Computed values

Ta₂V₂GeSi (space group P4mm, No. 99) | PBEsol (remark: without LO-TO splitting) | top zone-centre optical mode: 420 1/cm
AlScIn₂N₄ (space group C2/m, No. 12) | PET-OMat-S+D3(BJ) (machine-learned potential) | ΔEf: -0.71 eV atom⁻¹
SrPt₃In₂ (space group P6/mmm, No. 191), on the lattice of SrPt3Al2 | PBEsol (remark: doubtful) | D(E) averaged from about 0.2 eV below to about 0.2 eV above EF: 0.279 states/eV per atom
Hg₃Cd₃SeTe₅ (space group P3m1, No. 156) | PET-MAD-S 1.6 (machine-learned potential) | ΔEf: -0.40 eV atom⁻¹
Cu2CdSiS2Te2 (space group C2), -1% uniaxial strain along [001] | BEEF-vdW | total energy per atom referenced to zero strain: 0.311 meV/atom | axial stress under uniaxial loading (tensile positive): -0.407 GPa
ZrPd2P2 (space group P-3m1) | PBEsol | ρ(300 K): 21.2 μΩ-cm
Ag₃Sb (space group Pmmn, No. 59), +0.75% biaxial strain in the (010) plane | r2SCAN+SOC | cell volume per atom: 19.6 Å³ per atom [lab value: unstrained Ag3Sb (Pmmn): volume = 19.03 Å³/atom (diffraction)]
Cu2ZnHfS4 (space group I-42m), +1.6% biaxial strain in the (001) plane | r2SCAN (remark: without LO-TO splitting) | top zone-centre optical mode: 368 1/cm
Li₆AsP (space group P3̄m1, No. 164), 2 + 2 superlattice | PET-OMat-S (machine-learned potential) | ΔEf: -0.72 eV atom⁻¹
TaW2Ga (space group P4/mmm) | HSE06 | ΔEf: 0.08 eV atom⁻¹
Hf₂ZnN (space group R3̄m, No. 166), -1.2% biaxial strain in the (0001) plane | r2SCAN | a-axis length: 3.176 Å | lattice constant c: 20.82 Å | ρ: 11.95 g/cm3 | average nearest-neighbor distance: 2.389 Å | shortest N–neighbor distance in the first coordination shell: 2.231 Å | maximum first-shell N–neighbour separation r_max: 2.231 Å
MnP-type nickel monosilicide (space group Pnma, No. 62), -1% uniaxial strain along [100] | HSE06 | D(E) averaged from about 0.2 eV below to about 0.2 eV above EF: 0.198 states/eV per atom | total energy per atom referenced to zero strain: 0.644 meV/atom | axial stress under uniaxial loading (tensile positive): -1.273 GPa